r2SCAN+rVV10 run on Ba1 Br5 Tl3 in P2₁2₁2₁ finished: volume = 33.6 Å³/atom
r2SCAN run on Fe3RuRh2 in P-3m1 finished: volume = 13.4 Å³/atom
r2SCAN run on CaLaFe2O6 in P-1 finished: volume = 11.5 Å³/atom; vs lab value: volume 12.11 Å³/atom (diffraction)
r2SCAN run on B1 Mo1 Re2 in Cmcm finished: volume = 12.5 Å³/atom
r2SCAN run on half-Heusler TbNiSb in F-43m finished: volume = 21.2 Å³/atom; vs lab value: volume 21.11 Å³/atom (diffraction)
HSEsol run on Br2 O2 Sr2 Zn1 in I4/mmm finished: volume = 19.4 Å³/atom
r2SCAN run on Cr3 Ge1 N1 in Cmcm finished: volume = 12.3 Å³/atom; vs lab value: Cr3 Ge1 N1 (P-421m): volume 11.59 Å³/atom (diffraction)
r2SCAN+rVV10 run on CsAgFeF6 in P41 finished: volume = 16.6 Å³/atom; vs lab value: CsAgFeF6 (Pnma): volume 16.27 Å³/atom (diffraction)
r2SCAN+rVV10 run on B3 K1 O5 in P-42₁m finished: volume = 10.8 Å³/atom
PBE run on Ta3OsIrB2 in Amm2 finished: volume = 13.2 Å³/atom
r2SCAN+U run on O5 U2 in Cm finished: volume = 13.2 Å³/atom; vs lab value: O5 U2 (Pnma): volume 16.04 Å³/atom (diffraction)
r2SCAN+rVV10 run on Br1 F1 Lu1 in R-3m finished: volume = 20.9 Å³/atom
r2SCAN run on Ca1 Cu4 In1 in F-43m finished: volume = 15.5 Å³/atom
vdW-DF3-opt2 run on ordered BiSBr₀.₅Cl₀.₅ in Pmm2 finished: volume = 29.1 Å³/atom
r2SCAN run on F1 Rb1 Se2 V2 in P4/mmm finished: volume = 21.9 Å³/atom
r2SCAN run on Al1 Ni1 Sc4 Si4 in Amm2, spin-unpolarized finished: volume = 16.8 Å³/atom
r2SCAN run on nowackiite (Cu₆Zn₃As₄S₁₂) finished: volume = 19.1 Å³/atom
r2SCAN+rVV10 run on Cs3AuPb4 in Pmmn finished: volume = 43.6 Å³/atom
optB86b-vdW run on Cl2 O3 Si2 in P321 finished: volume = 22.9 Å³/atom; vs lab value: Cl2 O3 Si2 (R-3): volume 20.34 Å³/atom (291 K, diffraction)
r2SCAN run on Mn1 Ni8 S8 in Fm-3m finished: volume = 15.1 Å³/atom
r2SCANh run on Ac4BiO4Br in C2/m finished: volume = 24.8 Å³/atom
r2SCAN+rVV10 run on BaTiN2 in P4/nmm finished: volume = 15.8 Å³/atom
r2SCAN+U run on Co1 Li2 Ni3 O8 in P-1 finished: volume = 9.5 Å³/atom
r2SCAN+U run on Fe1 Mn1 O3 in C2 finished: volume = 10.2 Å³/atom
r2SCAN run on ScCoIn2 in Cmcm, no spin finished: volume = 18.9 Å³/atom
r2SCAN+rVV10 run on Br2 C1 Y2 in P3m1 finished: volume = 23.6 Å³/atom
r2SCAN run on NaCl-type MgSe finished: volume = 20.5 Å³/atom
r2SCAN+rVV10 run on Ca1 O3 Pd1 in R-3 finished: volume = 12.4 Å³/atom
r2SCAN+rVV10 run on In2 Pd1 Se4 in C2/m finished: volume = 25.9 Å³/atom
r2SCAN+rVV10 run on CoNiSn in P63/mmc finished: volume = 13.6 Å³/atom; vs lab value: volume 12.76 Å³/atom (diffraction)
r2SCAN run on KPt4Ge2 in Cmmm finished: volume = 18.3 Å³/atom
r2SCAN+rVV10 run on Ba3 I2 O5 V2 in I4/mmm finished: volume = 20.1 Å³/atom